DFT results

Compound & Symmetry & Case & Theory & Remark & Theoretical E$_{g}$ [eV] & experimental value \\
\hline
CaZn2As2 & P-3m1 & at 6 GPa & HSE06@PBE & - & 1.3 & - \\
nitratine (NaNO$_{3}$) & R$\bar{3}$c & - & HSE06@PBE & - & 5.2 & - \\
zinc-blende ZnSe & - & +2% isotropic strain within the (111) plane & PBEsol & - & 1.0 & unstrained ZnSe (cubic, F-43m): band gap 2.6 eV \\
2H-SiC & - & -2.4% uniaxial deformation along [0001] & revPBE & - & 2.4 & unstrained SiC (2H, P63mc): band gap 3.2 eV \\
InBSb$_{2}$ & P$\bar{4}$m2 & - & LDA & - & 0.0 & - \\
B1 KI & - & - & PBEsol & - & 3.9 & band gap 6.3 eV \\
2H-AlN & - & uniaxial strain ∥ [11$\bar{2}$0]: +3%, transverse dimensions constant & HSE06 & - & 5.2 & unstrained AlN (2H, P63mc): band gap 6.2 eV (direct) \\
zinc-blende AlP & - & +1.2% isotropic strain within the (001) plane & GW (G₀W₀@PBE) & - & 2.2 & unstrained AlP (zincblende, F-43m): band gap 2.43 eV (300 K, indirect) \\
ZnO & F$\bar{4}$3m & +1.5% isotropic strain within the (001) plane & PBEsol & - & 0.5 & unstrained ZnO (zinc blende, F-43m): band gap 3.27 eV \\
SnSi$_{5}$ & I$\bar{4}$m2 & in the unit cell of GeSi$_{5}$ & LDA & doubtful: the gap is so narrow that the bands may be crossed or inverted & 0.1 & - \\
2H-SnS2 & P-3m1 & - & HSE06 & - & 1.9 & band gap 2.3 eV (hexagonal) \\
rutile SnO2 & P42/mnm & - & HSE06@PBE & - & 2.7 & band gap 3.5 eV (rutile) \\
Sr$_{3}$La & Pm$\bar{3}$m & - & PBEsol & - & 0.0 & - \\
alpha-BeO & - & under 5 GPa & GW (G₀W₀@PBE) & - & 10.7 & BeO (wurtzite, P63mc) at ambient pressure: band gap 10.6 eV \\
YPtAs & F$\bar{4}$3m & - & AM05 & - & 0.0 & - \\
KTaO3 & Pm-3m & at 4 GPa & LDA & - & 2.1 & KTaO3 (perovskite, Pm-3m) at ambient pressure: band gap 3.5 eV \\
w-BN & P6$_{3}$mc & under 7.5 GPa & HSE06@PBE & - & 6.5 & BN (hexagonal, P63/mmc) at ambient pressure: band gap 5.9 eV (direct) \\
rock-salt KCl & Fm$\bar{3}$m & - & LDA & - & 5.1 & band gap 8.4 eV (rocksalt) \\
zinc-blende GaP & F-43m & on the lattice of AlP & GW (G₀W₀@PBE) & - & 2.1 & unstrained GaP (zincblende, F-43m): band gap 2.25 eV (indirect) \\
tetragonal BaO2 & I4/mmm & +3% shear strain between [110] and [001] & HSE06@PBE & - & 3.9 & - \\
scheelite-type HfSiO4 & I41/a & - & HSE06@PBE & - & 7.0 & HfSiO4 (amorphous): band gap 6.0 eV \\
Ge$_{2}$SiC & P$\bar{4}$m2 & -3% isotropic strain within the (001) plane & GFN1-xTB (tight binding) & - & 0.0 & - \\
In2AlP2Sb & I-4m2 & - & HSE06@PBE & - & 1.1 & - \\
CdCl2-type CdBr2 & R-3m & - & LDA & - & 2.6 & band gap 4.5 eV \\
LiZnN & F$\bar{4}$3m & - & HSE03 & - & 1.8 & band gap 1.98 eV (photoacoustic spectroscopy) \\
InCuS$_{2}$ & P3m1 & - & PBE0 & - & 2.0 & InCuS2 (tetragonal, I-42d): band gap 1.5 eV (direct) \\
IrAgNiAl3 & P4mm & - & r2SCAN & - & 0.0 & - \\
tetragonal PbTiO$_{3}$ & - & - & HSE06 & - & 2.9 & - \\
K$_{2}$NaScF$_{6}$ & Fm$\bar{3}$m & in the unit cell of K$_{2}$NaAlF$_{6}$ & HSE06 & - & 9.9 & - \\
TiNi2Zr & Fm-3m & on the lattice of TiNi2Al & r2SCAN & - & 0.0 & - \\
MgO & Fm-3m & - & PBE0@PBE & - & 7.1 & band gap 7.7 eV (approximate) \\
nickeline (NiAs) & P63/mmc & at 8 GPa & PBEsol & - & 0.0 & NiAs (niccolite, P63/mmc) at ambient pressure: band gap 0 eV (metallic, no gap) \\